Simulation summary

| Formula | Space group | Case | Method | Remark | Result | experiment |
|---|---|---|---|---|---|---|
| GaVO4 | F-43m | - | DFT (PBEsol) | - | formation energy from the elements -2.15 eV/atom | - |
| GeS2 | I-42d | - | hybrid DFT (HSE06) | doubtful: it includes the strain energy of another functional's geometry | formation energy from the elements -0.37 eV/atom | GeS2 (P21/c): formation enthalpy = -125 kJ/mol (at 298 K, by fluorine bomb calorimetry) |
| AlAs3GaIn2P | Cm | - | DD-RSH-CAM | - | computed band gap 1.31 eV | - |
| Ti3InN | Pm-3m | - | DFT (PBEsol) | - | bulk modulus K 167 GPa | - |
| CuInSn | R-3m | - | PET-MAD-S 1.6 (machine-learned potential) | without LO-TO splitting | ω_max(Γ) 152 cm^-1 | - |
| CN3Ti3V | P4mm | - | hybrid DFT (HSE06) | - | mean atomic volume 9.3 Å3/atom | - |
| M-O4TaY | - | +3% uniaxial strain along [100], other dimensions held | DFT (r2SCAN) | - | frequency of the lowest Γ-point optical mode (negative values denote imaginary frequencies) 101.3 cm^-1 | - |
| As2Mo | C2/m | started as C2/m | PET-OMAD-S (machine-learned potential) | - | formation energy from the elements -0.32 eV/atom | - |
| Ca3PbS4 | P4/mmm | - | DFT (LDA) | - | bulk modulus K 66 GPa | - |
| Si3Sn | P3m1 | - | DFT (r2SCAN) | - | lattice parameter along the a axis 4.025 angstrom; unit-cell parameter c 6.688 angstrom; ρ_calc 3.592 g/cm3; average nearest-neighbor distance 2.422 angstrom; shortest Si–X distance (X in the first shell) 2.362 angstrom; longest center-to-vertex distance in the Si coordination polyhedron 2.607 angstrom | - |
| AgO3SVZn | P1 | - | DFT (PBEsol) | - | formation energy from the elements -1.38 eV/atom | - |
| RbBa2SbO | P4/mmm | - | DFT (LDA) | doubtful: it includes the strain energy of another functional's geometry | formation energy from the elements -1.57 eV/atom | - |
| Be4CdSe6Zn | P1 | - | OFR2 | - | mean atomic volume 19.5 Å3/atom | - |
| As2AuCs4Cu | C2/m | - | PBEsol+D3(BJ) | - | computed minimum direct energy gap 0.778 eV | - |
| N4NbTi2Zr | Pmm2 | - | SevenNet-l3i5 (machine-learned potential) | - | bulk modulus K 301 GPa | - |
| As6Ga5In | P31m | -3% uniaxial strain along [11-20] | DD-RSH-CAM | - | computed band gap 1.01 eV | - |
| HfPdTi | P4/nmm | - | DFT (PBEsol) | - | average DOS within approximately ±0.2 eV of the Fermi level 0.666 states/eV per atom; VRH shear modulus G 62.75 GPa; Young's modulus (Voigt–Reuss–Hill average) 165.4 GPa; c11 234.9 GPa; c12 99.13 GPa; c13 127.7 GPa | - |
| Sr3Lu2Ag2O5Se2 | I4/mmm | - | DFT (r2SCAN) | - | computed minimum direct energy gap 1.618 eV | - |
| TiTaNb2Mo4 | R-3m | - | PET-MAD-S 1.6 (machine-learned potential) | - | formation energy from the elements -0.12 eV/atom | - |
| VPd3 | R-3m | - | DFT (PBEsol) | - | magnetic moment per atom 0.30 μB per atom | - |
| AuCu2In | I-4m2 | - | optB88-vdW | - | average DOS within approximately ±0.2 eV of the Fermi level 0.306 states/eV per atom; mean magnitude of the group velocity on the Fermi surface 10.35 10⁵ m/s | - |
| GaInO7Zn4 | P63/mmc | +1.2% biaxial strain in the (0001) plane | BEEF-vdW | - | computed minimum direct energy gap 1.042 eV | - |
| CaMgRh3Sr | R3m | - | hybrid DFT (HSE06) | - | computed band gap 0.00 eV | - |
| Ge2PbSn | P3m1 | - | PET-OMat-S (machine-learned potential) | - | frequency of the lowest Γ-point optical mode (negative values denote imaginary frequencies) 21.68 cm^-1 | - |
| SSe4Zn5 | R3m | -1.2% biaxial strain in the (11-20) plane | Stillinger-Weber (force field) | - | mean atomic volume 21.9 Å3/atom | - |
| C3MoTa2W | R3m | - | optB88-vdW | - | computed band gap 0.00 eV | - |
| AuF6Rb | R-3m | on the lattice of CsAuF6 | PET-MAD-S 1.6 (machine-learned potential) | - | frequency of the lowest Γ-point optical mode (negative values denote imaginary frequencies) -58.55 cm^-1 | - |
| α-Ti | - | -2.4% biaxial strain in the (10-10) plane | DFT (PBEsol) | - | frequency of the lowest Γ-point optical mode (negative values denote imaginary frequencies) 126.0 cm^-1 | - |
| BaN2Zr | P4/nmm | at 12 GPa | BLYP | doubtful | ε(0) 25.6 | - |
| epsilon-InSe | P-6m2 | -1.2% biaxial strain in the (0001) plane | r2SCAN+D3(BJ) | - | mean atomic volume 29.1 Å3/atom | - |
| CaO3Zr | R-3c | - | DFT (r2SCAN) | - | frequency of the lowest Γ-point optical mode (negative values denote imaginary frequencies) -137.3 cm^-1; average high-frequency dielectric constant 4.229; mean long-wavelength refractive index 2.057; birefringence (ne − no) -0.041 | CaO3Zr (orthorhombic perovskite, Pnma): refractive index = 2.05 (at 589 nm, least principal value) |
| rutile TiO2 | P42/mnm | - | DFT (r2SCAN) | - | lattice parameter along the a axis 4.597 angstrom; unit-cell parameter c 2.954 angstrom; ρ_calc 4.250 g/cm3; average nearest-neighbor distance 1.948 angstrom; mean Ti–neighbor distance (6 nearest neighbors) 1.959 angstrom | a = 4.594, c = 2.959 Å (rutile), density = 4.17 g/cm³ (rutile) |